compound & space group & system & method & remark & ω_max(Γ) [cm^-1] & experimental value \\
\hline
Al4Ir6VTa & I4/mmm, no. 139 & +1.2% uniaxial strain parallel to [001] & r²SCAN & without LO-TO splitting & 394 & - \\
solid hydrogen peroxide (HO) & - & biaxial ε∥ = +0.8%, (110) plane & r2SCAN+D3(BJ) & without LO-TO splitting & 3362 & - \\
Nb4Cu3 & P6/mmm & - & GGA-PBEsol & without LO-TO splitting & 294 & - \\
MoP & P-6m2 & +2.4% uniaxial strain along [1-100] & GGA-PBEsol & without LO-TO splitting & 408 & unstrained MoP (P-6m2): highest zone-centre phonon = 409 cm⁻¹ (single crystal, Raman at room temperature) \\
Ni4PdSc & F-43m, no. 216 & +1.5% uniaxial strain parallel to [110] & SevenNet-0 (machine-learned potential) & without LO-TO splitting & 332 & - \\
BiLuYO2 & I4mm, no. 107 & - & HSE & without LO-TO splitting & 553 & - \\
fergusonite LuNbO4 & C2/c & +2% biaxial strain in the (001) plane, other dimensions held & PBEsol0+SOC & without LO-TO splitting & 823 & - \\
Ti2Te & P63/mmc, no. 194 & at the lattice parameters of Pt2Te & GGA-PBEsol & without LO-TO splitting & 282 & - \\